Simulation summary

Within SevenNet-l3i5 (machine-learned potential), Ge2Sb2Te5 in Cm, no. 8 is found to have a formation energy of -0.08 eV/atom. Experimentally, Ge2Sb2Te5 (layered tetradymite-like, P-3m1) has a formation enthalpy of -96.16 kJ/mol, or -0.1107 eV/atom (298 K, silver-saturated, extrapolated from 455-505 K, EMF of galvanic cells).

Na3As-type Na3Sb was studied in revPBE (remark: doubtful: it includes the strain energy of another functional's geometry), where its formation energy equals -0.43 eV/atom. In experiments on it, the formation enthalpy is -212.5 kJ/mol (solution calorimetry in 1 M HCl).

Within HSE06 hybrid DFT, a (100) slab of SnGeO4 in P-42_1m, no. 113 (t_film = 9.3 Å) is found to have an E_vac − E_CBM of 6.18 eV.

Within DFT (PBE), TiTaC2 in R-3m, no. 166 is found to have a D(E) averaged from about 0.4 eV below to about 0.4 eV above EF of 0.289 states/eV per atom.

Neutral V_Sb (next to 1 Al and 3 Ga) in Ga2Al3PSb4 in Cm, no. 8 (30-site supercell, all Δμ = 0 relative to the elemental phases) was studied in r2SCAN meta-GGA, where its ΔEf equals 3.37 eV.

Na6SiTe in P-6m2, no. 187 was studied in DFT (PBE), where its unit-cell parameter a equals 5.302 Å, its c-axis length equals 9.557 Å, its ρ_calc equals 2.096 g/cm³, its average nearest-neighbour interatomic distance equals 2.948 Å and its min. internuclear distance equals 2.875 Å.

Within MS2, β-brass (CuZn) in Pm-3m, no. 221 (remark: doubtful: it includes the strain energy of another functional's geometry) is found to have a formation energy of -0.11 eV/atom. Measurements on it find a formation enthalpy of -23.45 kJ/mol (β′, 298 K).

Within PET-OMat-S (machine-learned potential), neutral Va_Si (site 4 of 7) in VW4Ge3Si7 in Cm, no. 8 (30-site supercell, all Δμ = 0 relative to the elemental phases) is found to have a ΔEf of 2.41 eV.

Within optB88-vdW, Ag_Zn (site 1 of 2) in Pb2ZnO3 in P4mm, no. 99 (site fraction 1/4) (remark: doubtful: it includes the strain energy of another functional's geometry) is found to have a substitution energy of 2.11 eV.

Sn3Ge5S4Se4 in Pm, no. 6 was studied in rev-vdW-DF2, where its volume per atom equals 23.6 Å³ per atom.

Neutral V_O (next to 3 Mg and 1 Zn) in MgCaZnO3 in P3m1, no. 156 (24-site supercell, all Δμ = 0 relative to the elemental phases) was studied in DFT (PBE) (remark: doubtful: it includes the strain energy of another functional's geometry), where its ΔEf equals 5.05 eV.

MgGeO3 in C2/m was studied in rigid-ion Morse (force field), where its volume per atom equals 11.1 Å³ per atom. When MgGeO3 (C2/c) is measured, the volume is 10.88 Å³/atom (293 K, diffraction).

A (11-20) slab of AgIn in P3m1, no. 156 (t_film = 7.8 Å) was studied in DFT (PBEsol), where its average nearest-neighbour interatomic distance equals 2.786 Å, its slab thickness between the outermost nuclei equals 6.926 Å and its min. internuclear distance equals 2.739 Å.

Within DFT (PBEsol), the (110) surface of SnPbS2 in P4/mmm (5.9 Å film) is found to have an IP of 4.30 eV.

Within r2SCAN meta-GGA, a (0001) slab of Li2AgP in P6_3/mmc, no. 194 (t_film = 3.8 Å) is found to have an IP of 1.90 eV.

Within DFT (PBE), an isolated sheet of MnNiCl4 is found to have an E_vac − E_CBM of 5.50 eV.

Within TPSS, the (110) surface of RbAu in Pm-3m (14.8 Å film) (remark: doubtful: it includes the strain energy of another functional's geometry) is found to have a γ_surf of 0.14 J m-2.

Neutral V_Cu in AlCu in P4/mmm, no. 123 (32-atom simulation cell) was studied in DFT (PBE), where its D(E) averaged from about 0.4 eV below to about 0.4 eV above EF equals 0.313 states/eV per atom.

Within DFT-LDA, a (0001) slab of β-Si3N4 (t_film = 5.8 Å) is found to have an IP of 6.49 eV.

A sheet of TiFeI6 in R3 (2 layers) was studied in r2SCAN+rVV10, where its E_vac − E_CBM equals 5.21 eV.

Within DFT (PBE), neutral V_Zn (site 2 of 2) in MgZnTe2 in P3m1, no. 156 (32-atom simulation cell) is found to have a mean outward displacement of first-shell atoms from the defect site of -0.065 Å and a displacement d_max of the most displaced host atom of 0.295 Å.

Within PBE+D4, a (100) slab of MgSiO3 in C2/m, no. 12 (t_film = 12.6 Å) (remark: doubtful: it includes the strain energy of another functional's geometry) is found to have a γ_surf of 0.35 J m-2.

A (001) slab of NaCl-type MgTe (t_film = 11.9 Å) was studied in PBE+D3 (remark: doubtful: it includes the strain energy of another functional's geometry), where its γ_surf equals 0.42 J m-2.

Neutral V_Se in a sheet of HfSeTe (36-site supercell, all Δμ = 0 relative to the elemental phases) was studied in PET-MAD-S 1.6 (machine-learned potential), where its ΔEf equals 3.38 eV.

Within DFT (PBEsol), TiTa2Si6 in C222, no. 21 is found to have a volume per atom of 14.2 Å³ per atom.

Within revPBE, the (100) surface of YTaO4 in I-4m2 (8.0 Å film) is found to have a computed VBM–CBM gap of 3.52 eV. Experimentally, bulk YTaO4 (phase not stated) has an optical gap of 5.2 eV (luminescence excitation spectrum).

A (010) slab of SnSiO4 in Cmmm, no. 65 (t_film = 13.0 Å) was studied in HSE06@PBE, where its IP equals 8.63 eV.

The (110) surface of SiGeO4 in C2221 (15.0 Å film) was studied in HSE06 hybrid DFT, where its computed VBM–CBM gap equals 5.90 eV.

Within PBE+D3(BJ), BiSbSeTe2 in R3m, no. 160 is found to have a volume per atom of 30.5 Å³ per atom.

AuIn2Sn2 in Fmm2, no. 42 was studied in PET-OMAD-S (machine-learned potential), where its volume per atom equals 23.8 Å³ per atom.

Neutral H_i in Ni3Si in Pm-3m, no. 221 (32-atom simulation cell) was studied in DFT-LDA, where its D(E) averaged from about 0.4 eV below to about 0.4 eV above EF equals 0.483 states/eV per atom.

Si_Al (next to 8 Al and 4 Mo) in NbMoAl6 in P4/mmm, no. 123 (site fraction 1/24) was studied in r2SCAN meta-GGA (remark: doubtful: it includes the strain energy of another functional's geometry), where its substitution energy equals 0.58 eV.